Formula, Space group, Functional, V/N [Å3/atom], lab value
In2AsSb, P3m1, r²SCAN, 31.8, -
Sb4As2PNF2, Cm, PET-MAD-S 1.6 (machine-learned potential), 23.0, -
Ga2AlAsSb2, Imm2, PBE, 27.8, -
Ag6SbAsO8, P23, LDA, 14.1, -
CoNiSi2, Pmn21, PBE, 12.0, -
Al2PAs, R3m, MACE-MPA-0 (machine-learned potential), 21.9, -
MgH2MoO5, P-1, PBEsol, 11.7, volume 11.79 Å³/atom (diffraction)
Sn2Si5C, P-42m, PET-OMat-S (machine-learned potential), 20.5, -